First-principles data

When NaSr$_{4}$Ru$_{3}$O$_{12}$ (P2$_{1}$/c) is calculated with r2SCAN, the formation energy is -2.07 eV per atom.
We ran r²SCAN+U on Mn$_{2}$MoO$_{6}$ (P4$_{2}$/mnm) and found that its density is 5.39 g/cm³ and its states at Fermi level is 0.179 per eV per atom.
We ran r2SCAN on AlMo$_{3}$O$_{6}$ (P321) and found that its largest atomic moment is 0.38 μB, its magnetisation is 0.00 T and its size of the spin polarisation at Fermi level is 3 %.
When TaNb$_{2}$Te$_{5}$ (C2/m) is calculated with rev-vdW-DF2, the net magnetic moment is 0.00 μB per atom.
We ran r2SCAN on GaTcO$_{4}$(110) (I4$_{1}$md) and found that its work function is 6.21 eV.
When MgZnTe$_{2}$(210) (Pna2$_{1}$) is calculated with r2SCAN, the surface energy is 0.30 J/m².
When MgAuInS$_{2}$ (C2/m) is calculated with r²SCAN+rVV10, the formation energy is -0.94 eV per atom.
We ran r²SCAN+U on CoIBr (Cc) and found that its largest atomic moment is 2.57 μB, its magnetisation is 0.00 T and its lead of parallel spins over the best other order is -27 meV per magnetic atom.
We ran r2SCAN on CaB$_{2}$SeO$_{6}$ (P2$_{1}$/c) (spin polarisation off) and found that its density is 3.30 g/cm³ and its cohesive energy is 5.70 eV/atom.
We ran the RPA on formation and cohesion (on r²SCAN's orbitals) on AsF5 (R32) and found that its formation energy by the RPA is -2.18 eV per atom and its cohesive energy by the RPA is 3.25 eV per atom.
We ran r²SCAN+rVV10 on FeCrTe$_{5}$ (Pnnm) and found that its net magnetic moment is 0.00 μB per atom.
When Sc2VTe5 (P-1) is calculated with r²SCAN+rVV10 (remark: the magnetic order is undecided), the net magnetic moment is 0.00 μB per atom.
We ran r²SCAN+rVV10 on dolomite-type barium titanium borate and found that its volume is 11.8 Å³ per atom. When BaTi(BO3)2 (R-3) is measured, the volume is 11.92 Å³/atom (diffraction).
We ran r2SCAN on Ta$_{4}$N$_{5}$ (I4/m) and found that its density is 13.12 g/cm³, its energy above competing phases is 52 meV/atom, its cohesive energy is 7.47 eV/atom and its states at Fermi level is 0.16 per eV per atom.
We ran r2SCAN on SiOI2 (Pna21) and found that its bulk modulus is 5 GPa.
When KSrRhNbO$_{6}$ (Fdd2) (j: 0.2, double counting: following, bands: pbesol, kelvin: 600) is calculated with PBEsol+DMFT at 600 K with J = 0.2 eV, paramagnetic, the paramagnet's gap by DMFT is 0.0 eV, the mass enhancement by DMFT is 1.56, the electronic heat capacity coefficient γ by DMFT, per formula unit is 25.7 mJ/(mol K²), the paramagnet's largest lasting local moment along one axis by DMFT is 0.44 μB and the largest instantaneous local moment along one axis by DMFT is 1.32 μB.
When Li$_{2}$MnO$_{2}$(102) (I$\bar{4}$2d) is calculated with r2SCAN (remark: perhaps lowered by a distortion), the surface energy is 0.53 J/m².
When LiCu2VO4 (I-42m) is calculated with r²SCAN+U+rVV10, the volume is 11.1 Å³ per atom.
We ran r2SCAN on LiZn$_{3}$Ti$_{2}$V$_{2}$N$_{8}$ (P$\bar{4}$) and found that its volume is 11.6 Å³ per atom.
When Fe3GaO6 (R32) is calculated with r²SCAN+U, the volume is 10.0 Å³ per atom.
When Fe$_{2}$GaCrO$_{6}$ (Pna2$_{1}$) is calculated with r²SCAN+U, the net magnetic moment is 0.00 μB per atom.
When nickel(II) pyrovanadate (P2$_{1}$/c) is calculated with a test of r²SCAN+U's magnetic order (no splitting calculated), the mean altermagnetic splitting in HSE06 is 0.000 eV.
We ran r²SCAN+rVV10 on Ge2Bi5 (Pmna) and found that its density is 8.62 g/cm³, its energy above competing phases is 49 meV/atom, its cohesive energy is 2.93 eV/atom and its states at Fermi level is 0.09 per eV per atom.
When CdIn$_{2}$SiAs$_{4}$(001) (I$\bar{4}$2m) is calculated with r²SCAN+rVV10, the surface energy is 0.89 J/m².